Simulation summary

| Crystal | Space group | Case | Functional | Remark | Result | experimental value |
|---|---|---|---|---|---|---|
| CoTe | P4/nmm | - | r2SCAN meta-GGA | - | D(E) averaged from about 0.4 eV below to about 0.4 eV above E$_F$ 0.835 states/eV per atom | - |
| SnHgTl$_2$Te$_4$ | I-42m | - | MACE-MPA-0 (machine-learned potential) | - | volume per atom 35 Å³/atom | volume = 31.54 Å³/atom (175 K, diffraction) |
| Rh2O3(II)-type Al$_2$O$_3$ | - | Ge substituting for Al (GeAl), 1-in-16 replacement | r2SCAN+D3(BJ) | doubtful: the cell isn't fully relaxed | cell spin magnetic moment 1 μB; highest spin moment of any atom 0.248 μB | - |
| Fe2Ni3Cu | P4/mmm | (101) surface, 12.1 Å film | r2SCAN+rVV10 | doubtful: it includes the strain energy of another functional's geometry | surface formation energy 2.7 J/m² | - |
| Zn$_6$TiMg | P4/mmm | Ca substituting for Mg (CaMg), 1-in-4 replacement | GGA-PBEsol | - | substitutional energy 0.2 eV | - |
| Cu$_2$Y$_2$Te | P-6m2 | Fe substituting for Cu (FeCu) (site 2 of 2), 1-in-12 replacement | r2SCAN meta-GGA | - | lattice parameter along the a axis 4.120 angstrom; lattice constant c 7.900 angstrom; mean distance between the dopant and its 3 nearest neighbours 2.362 angstrom; ΔV/V (per-atom volumes) 0.253 % | - |
| Zn$_3$MgS$_4$ | Cm | Ga substituting for Zn (GaZn) (site 1 of 3), 1-in-12 replacement | HSE06 hybrid DFT | - | theoretical max. energy gap near E$_F$ 2.300 eV; theoretical E$_{LUMO}$ − E$_{HOMO}$ 0.000 eV | Zn0.75Mg0.25S (alloy, P63mc): band gap = 3.95 eV (film, 300 K, optical transmission) |
| monoclinic Sc$_2$O$_3$ | - | Cr substituting for Sc (CrSc) (site 3 of 3), 1-in-12 replacement | r2SCAN meta-GGA | - | theoretical max. energy gap near E$_F$ 2.732 eV; theoretical E$_{LUMO}$ − E$_{HOMO}$ 2.732 eV | undoped Sc2O3 (bixbyite, Ia-3): band gap = 6.3 eV |
| Ga$_2$In$_3$Te$_5$ | C2/m | Zn substituting for Ga (ZnGa), 1-in-6 replacement | MACE-MPA-0 (machine-learned potential) | - | substitutional energy 0.1 eV | - |
| SnPb$_4$S$_4$Se | Cm | - | HSE06 hybrid DFT | - | shortest interatomic distance 2.830 angstrom | - |
| BiSeBr | P6$_3$mc | nanosheet, 2 ML | rev-vdW-DF2 | - | theoretical E$_{gap}$ 1.3 eV | bulk BiSeBr (Pnma): band gap = 1.5 eV (experimental value quoted from Springer Materials) |
| NbTa$_2$AsP$_2$ | Amm2 | (0 1 0) face, film 14.9 angstroms in thickness | r2SCAN meta-GGA | - | ⟨d$_{NN}$⟩ 2.520 angstrom; vertical distance between the film's topmost and bottommost nuclei 13.89 angstrom; shortest interatomic distance 2.437 angstrom | - |
| IrCaSr$_3$O$_6$ | R-3c | Cl substituting for O (ClO), 1-in-24 replacement | HSE06 hybrid DFT | - | theoretical max. energy gap near E$_F$ 2.259 eV; theoretical E$_{LUMO}$ − E$_{HOMO}$ 1.188 eV; cell spin magnetic moment 3 μB; highest spin moment of any atom 0.582 μB | - |
| Ga$_2$SSe$_2$ | I4$_1$md | - | mBEEF | - | theoretical max. energy gap near E$_F$ 2.432 eV; theoretical E$_{LUMO}$ − E$_{HOMO}$ 2.432 eV | - |
| TaV3Mn2Os2 | I4mm | - | MACE-MPA-0 (machine-learned potential) | - | ΔE$_f$ -0.3 eV per atom | - |
| Cd2SeTe | Pmm2 | neutral Te vacancy (site 1 of 3), 24-atom cell, from the pure elements | r2SCAN+D3(BJ) | - | formation enthalpy 2.8 eV | - |